| Compound | Space group | System | Theory | Remark | Volume [Å³ per atom] | experiment |
|---|---|---|---|---|---|---|
| ScO₂ (scandium dioxide) | C2/m, No. 12 | biaxial ε∥ = +1.2%, (001) plane | r²SCAN | - | 10.7 | - |
| Cl (chlorine) | Pbca, No. 61 | - | LDA | doubtful: it relaxed to a cell whose proportions differ from the given one's by over 8% | 21.2 | Cl (Cmce): volume = 27.53 Å³/atom (22 K, diffraction) |
| Ba2LuWO6 | P4/mmm | -1% uniaxial strain along [100] | GGA-PBEsol | - | 14.2 | - |
| Mn3 Pt7 | C2/m, No. 12 | [010] axis strained uniaxially by -2% | GGA-PBEsol | - | 14.4 | - |